DFT (PBEsol) gives a neutral vacant P site (Va_P) (site 1 of 3) in tetragonal Sr2CuNi3P4 (P-4m2) (30-atom cell) a density of states within about 0.4 eV of the Fermi level of 0.494 states/eV per atom. DFT (PBEsol) predicts that tetragonal BeOsSi (I4mm) has an elastic constant C13 of 121.6 GPa, an elastic constant C33 of 575.9 GPa, an elastic constant C44 of 220.7 GPa, a Poisson's ratio (Hill average) of 0.187, a longitudinal speed of sound in a polycrystal of 6.841 km/s and a transverse speed of sound in a polycrystal of 4.246 km/s. HSE06 hybrid DFT gives a neutral vacant In site (Va_In) in tetragonal PdAuAgIn (P42/mmc) (32-atom cell, from the pure elements) (remark: doubtful: it includes the strain energy of another functional's geometry) a defect formation energy of 1.51 eV. DD-r2SCANH gives a K substitutional on Sr (K_Sr) in rhombohedral BaSrNCl (R3m) (1 in 7) a computed gap between filled and empty levels of 0.000 eV, a net spin moment of the cell of 1 μB and a largest spin moment on one atom of 0.245 μB. HSE06 hybrid DFT predicts that a rhombohedral MgHg3SeTe3(11-20) slab (R3m) (9.1 Å film) has an ionization energy of 5.67 eV. HSE06 hybrid DFT gives hexagonal HfTiPd4Al2 (P-6m2) (remark: doubtful: it includes the strain energy of another functional's geometry) an energy of formation of -0.89 eV/atom. HSE06 hybrid DFT predicts that an O substitutional on F (O_F) in tetragonal K3H2F (I4/mmm) (1 in 9) has a substitution energy of 4.16 eV. r2SCAN+D4 gives a neutral vacant Cs site (Va_Cs) in tetragonal CsLiMgS2 (I-4m2) (25-atom cell) a net spin moment of the cell of 1 μB and a largest spin moment on one atom of 0.114 μB. r2SCAN meta-GGA gives an orthorhombic RbSr2BiO5(100) slab (Immm) (6.3 Å film) a surface energy of 0.75 J/m2. r2SCAN+D3(BJ) gives trigonal CaGeSeO6 (P312) a computed band gap of 3.64 eV. r2SCAN+rVV10 gives trigonal Ti2PtSe6 (P-31m) a density of 6.290 g/cm³, a mean distance to the nearest neighbour of 2.541 Å, a lattice constant a of 6.137 Å, a lattice constant c of 6.189 Å and a mean distance from Ti to its 6 nearest neighbours of 2.554 Å. HSE06 hybrid DFT gives a Hg substitutional on Zn (Hg_Zn) (next to 4 Ta and 8 Zn) in tetragonal TaCuZn2 (P4mm) (1 in 16) a substitution energy of 0.53 eV. AM05 gives tetragonal MgScRhPt (P-42m) (remark: doubtful: it includes the strain energy of another functional's geometry) an energy of formation of -0.87 eV/atom. DFT (PBEsol) gives tetragonal MgScPt6 (P4/mmm) a volume of 15.2 Å³/atom. HSE06+D3(BJ) gives a 2D sheet of orthorhombic WMoS4 (Cmm2) (4 layers) a computed smallest direct gap of 2.160 eV. When bulk WMoS4 (alloy, P63/mmc) is measured, the smallest direct gap is 1.92 eV (80 K, reflectance). r2SCAN meta-GGA predicts that an In substitutional on Ti (In_Ti) in CsCl-type TiRu (1 in 16) has a substitution energy of 1.30 eV.